Simulation summary

- monoclinic C$_{18}$H$_{10}$Cl$_2$O$_2$Te$_2$ [P2$_1$/c]: LDA (remark: doubtful: it includes the strain energy of another functional's geometry) ΔE$_f$ -0.06 eV/atom
- monoclinic Ga$_5$InP$_2$As$_4$ [Pm], (001) biaxial strain, ε = -1.2%: r2SCAN electron effective mass 0.07 m0
- Ca4HfPtO8 [P2/m]: r2SCANh strong-absorption onset (α = 10 μm⁻¹) 4.601 eV, R(589 nm) 12.56 %, index of refraction n for 589 nm light 2.098, Im(ñ) at 589 nm 0.000, index of refraction n for 193 nm light 2.075, Im(ñ) at 193 nm 0.897
- BaPtAs2 [Cmcm]: PBEsol a 4.642 Å, cell length b 17.04 Å, unit-cell edge length c 4.610 Å, density 8.785 g/cm3, mean distance to the closest neighbouring atom 2.740 Å; vs observed: a = 4.66, b = 17.119, c = 4.608 Å (X-ray diffraction, on the paper's own axes)
- tetragonal CuCo$_8$ [I4/mmm]: PBEsol (remark: without LO-TO splitting) maximum zone-center phonon frequency (no LO-TO splitting) 278 1/cm
- tetragonal RuTi$_3$ [P4/mmm]: LDA V/N 14.8 Å^3/atom
- hexagonal GaCr$_3$C$_2$ [P6$_3$/mmc]: PET-OMat-S (machine-learned potential) G$_{Hill}$ 115.8 GPa, Hill-averaged Young's modulus 286.1 GPa, elastic stiffness c11 316.5 GPa, elastic stiffness c12 94.59 GPa, elastic stiffness c13 117.8 GPa, elastic stiffness c33 326.8 GPa
- tetragonal W$_2$Zr$_3$ [I4/mmm]: OFR2 V/N 19.4 Å^3/atom
- In3GaAs2Sb2 [Amm2], -1% biaxial strain in the (010) plane: PET-OMat-S (machine-learned potential) V/N 31.0 Å^3/atom
- beta-plutonium sesquioxide: HSE06 magnetic moment per atom 2.00 μ_B/atom
- trigonal PtMn$_3$Fe$_2$ [P$\bar{3}$m1], (0001) biaxial strain, ε$_∥$ = -3.6%, ε$_⊥$ = 0: revTPSS magnetic moment per atom 1.81 μ_B/atom
- L21 AlCo$_2$Ta, (110) biaxial strain, ε = +2%: PBEsol+DMFT long-time d-shell moment in the paramagnet (maximum over sites) 0.501 Bohr magnetons, largest instantaneous d-shell moment m$_{inst}$ 1.461 Bohr magnetons, QP mass enhancement 1.891
- cubic Fe$_7$Co [Fm$\bar{3}$m]: LDA calculated energy band gap 0.00 eV
- hexagonal Al$_3$Cu$_2$Sc [P6/mmm]: RPA@r2SCAN (remark: doubtful: it includes the strain energy of another functional's geometry) ΔE$_f$ -0.33 eV/atom
- orthorhombic W$_3$Ti [Immm]: PBEsol+DMFT long-time d-shell moment in the paramagnet (maximum over sites) 0.100 Bohr magnetons, largest instantaneous d-shell moment m$_{inst}$ 1.585 Bohr magnetons, QP mass enhancement 1.053
- tetragonal SnTaTi$_2$ [P4$_2$/mmc], (001) biaxial strain, ε = +2%: r2SCAN (001) out-of-plane strain -1.363 %
- Ca2MnO3 [Immm], +3.6% uniaxial strain along [010], other dimensions held: WC largest atomic spin magnetic moment 4.526 Bohr magnetons
- tetragonal NbBiBa$_2$O$_6$ [I4/m], keeping the Ba$_2$TlNbO$_6$ lattice: HSE06 mean distance to the closest neighbouring atom 2.140 Å, mean Bi-site bond distance (CN = 6) 2.288 Å
- tetragonal BiRu$_2$BaP [I4mm]: HSE12s bulk modulus B$_0$ 71 GPa
- monoclinic C$_{10}$H$_4$Cl$_4$N$_2$O$_2$ [C2/c], at 1.5 gigapascals: LDA V/N 11.3 Å^3/atom; vs observed: C10H4Cl4N2O2 (C2/c) at ambient pressure: volume = 13.57 Å³/atom (173 K, diffraction)
- trigonal TiBaAs$_2$O$_8$ [P$\bar{3}$]: HSE06 ΔE$_f$ -2.20 eV/atom
- tetragonal VRb$_2$F$_4$ [I4/mmm], two-up, one-down spin sequence: PBEsol largest atomic spin magnetic moment 2.630 Bohr magnetons, E − E(FM start) -36.10 meV per V atom
- Ba2SrRuS6 [I4/m]: HSE06 magnetic moment per atom 0.00 μ_B/atom
- monoclinic SnPdSe$_4$ [P2$_1$/c]: r2SCAN+rVV10 polycrystalline shear wave velocity 1.422 km/s, Debye temperature from elastic constants 166.6 K